First-principles data

DFT-HSE06 run on AlVO3 [R-3] finished: calculated energy band gap = 2.39 eV
G0W0 with spin-orbit coupling run on ordered Mg0.5Hg0.5Se0.5S0.5 [R3m, no. 160] finished: calculated energy band gap = 1.39 eV
DFT-HSE06 run on InGaAsP [R3m] finished: calculated energy band gap = 0.66 eV
DFT-HSE06 run on Aurivillius-phase SrBi2Ta2O9 [Cmc21, no. 36] finished: calculated energy band gap = 3.74 eV; vs experiment: band gap 3.94 eV (photoconductivity)
DFT-HSE06 run on Lu2B4O9 [P-1] finished: calculated energy band gap = 7.72 eV
DFT-HSE06 run on Sr4ZrN4 [P-1] finished: calculated energy band gap = 1.79 eV
G0W0 with spin-orbit coupling run on beta-Sr2SiO4 [P21/c, no. 14] finished: calculated energy band gap = 7.60 eV
DFT-r2SCAN run on WTc2P12 [C2/c, no. 15] finished: calculated energy band gap = 0.00 eV
DFT-HSE06 run on ordered Sn0.4Ge0.6Te [R3m, no. 160] finished: calculated energy band gap = 0.44 eV
r2SCAN+rVV10 run on realgar (As4S4) [P21/c] finished: calculated energy band gap = 1.77 eV; vs experiment: band gap 2.4 eV (single crystal, photoconductivity threshold)
DFT-HSE06 run on KTl(CN)4 [I41/a, no. 88] finished: calculated energy band gap = 7.17 eV
HSE06+D3 run on KMgP [P4/nmm] finished: calculated energy band gap = 2.89 eV